Computed values

When Ga3AsSb2 (I-4m2) is calculated with LAK, the calculated band gap is 0.6 eV.
When Y2ZrInN (P4/mmm) is calculated with TM, the atomic volume is 21 Å³/atom.
When NbCo3Al2 (P4/mmm) is calculated with SevenNet-0 (machine-learned potential), the formation energy from the elements is -0.5 eV per atom.
We ran r2SCAN+rVV10 on Al1 Si1 Te1 (R-3m) (+4.5% shear strain between [1-100] and [0001]) and found that its E_strained − E_unstrained is 2.328 meV per atom and its τ is 0.638 GPa.
When Ag5 Sr1 (F-43m) (on the lattice of LaAg5) is calculated with DFT (PBEsol), the density of states N(E) averaged over approximately EF ± 0.2 eV is 0.509 states/eV per atom, the unscreened plasma energy averaged over polarisation directions is 4.575 eV and the mean ρ0 × λ over crystal directions is 17.52 10⁻¹⁶ Ω m².
We ran HSE06+D3(BJ) on Hf3 S5 Se5 Sn2 (P3m1) and found that its CBM effective mass is 0.41 m0.
When Ba2 O5 Sc2 (P4/mmm) is calculated with hybrid DFT (HSE06), the calculated band gap is 3.0 eV.
We ran hybrid DFT (HSE06) on Ca1 Li2 Na2 P2 (R-3m) (-2.4% uniaxial strain along [1-100], other dimensions held) and found that its calculated Eg^dir is 2.029 eV.
When Cd1 Hg3 Se3 Te1 (Cm) is calculated with hybrid DFT (HSE06), the calculated Eg^dir is 0.213 eV.
We ran hybrid DFT (HSE06) on ScInN2 (Pmmn) (at 6 GPa) and found that its calculated Eg^dir is 3.242 eV.
When La3CuSnSe7 (P63) (-4.5% uniaxial strain along [11-20]) is calculated with RS-DDH, the calculated Eg^dir is 1.981 eV.
We ran hybrid DFT (HSE06) on ordered MgSe₀.₅S₁.₅ (Pm) (remark: doubtful) and found that its hole effective mass (harmonic mean over directions) is 0.617 m0.
We ran DFT (PBEsol) on WC-type niobium mononitride (remark: doubtful) and found that its bare in-plane plasma frequency ωp,ab is 1.819 eV. In experiments on NbN (Fm-3m), the plasma energy is 10.6 eV (film, ellipsometry).
When Pt3 Ta1 (Pm-3m) is calculated with DFT (PBEsol), the density of states N(E) averaged over approximately EF ± 0.2 eV is 1.257 states/eV per atom, the average Fermi velocity is 2.572 10⁵ m/s, the Voigt–Reuss–Hill shear modulus is 81.48 GPa, the Hill-averaged Young's modulus is 223.5 GPa, the C11 is 402.2 GPa and the C12 is 233.9 GPa.
We ran DFT (PBEsol) on TiPdNiAu (I-4m2) and found that its incompressibility is 200 GPa.
When RuAl2 (Fddd) (+1% biaxial strain in the (100) plane) is calculated with rev-vdW-DF2, the wavenumber of the lowest-lying optical phonon at the Brillouin zone centre (negative if imaginary) is 127.5 cm^-1.
When Al1 Na1 P2 S5 Se1 (P1) is calculated with rVV10, the Voigt–Reuss–Hill shear modulus is 16.25 GPa, the Hill-averaged Young's modulus is 41.18 GPa, the ω_max(Γ) of the simulation cell is 520.4 cm^-1, the NaAlP₂Se₆–NaAlP₂S₆ mixing energy (C2 endmembers as reference) is 3.676 meV per atom and the Poisson's ratio νH in the Hill approximation is 0.267.
We ran DFT (r2SCAN) on C1 Nb1 Ti1 (I4₁md) and found that its phonon-limited basal-plane resistivity at 300 K is 34.06 micro-ohm cm, its c-axis electron-phonon resistivity at 300 K is 41.43 micro-ohm cm, its λ is 0.439 and its conduction-electron mean free path at 300 K is 3.910 nm.
We ran r2SCAN+D3(BJ) on ordered AgCl₀.₇₅Br₀.₂₅ (I-42m) and found that its formation energy from the elements is -0.6 eV per atom.
We ran G0W0+BSE on Ba3CaTa2O9 (P-3m1) and found that its binding energy of the lowest Q = 0 exciton is 0.655 eV and its index of refraction n at a wavelength of 589 nm accounting for electron-hole attraction is 2.152.
We ran DFT (PBEsol) on Al2 Ga3 N4 P1 (Cm) (-2% biaxial strain in the (010) plane) (remark: without LO-TO splitting) and found that its highest Γ-point phonon frequency is 716 cm^-1.
We ran DFT (r2SCAN) on Co2InB2 (Cmmm) and found that its D_calc is 8.314 g cm⁻³, its mean nearest-neighbor separation is 2.024 Å, its length of lattice vector a is 3.001 Å, its b-axis lattice constant is 11.80 Å, its unit-cell edge length c is 2.867 Å and its Co-site bond length averaged over the 6 nearest neighbours is 2.126 Å.
When BaCdOPo (P63mc) (+2.25% biaxial strain in the (10-10) plane) is calculated with DFT (r2SCAN), the E_strained − E_unstrained is 5.266 meV per atom and the average in-plane stress (σxx + σyy)/2 (tensile > 0) is 1.220 GPa.
We ran PET-OMAD-S+D3(BJ) (machine-learned potential) on Ba2CaO3 (C2/c) and found that its atomic volume is 19 Å³/atom.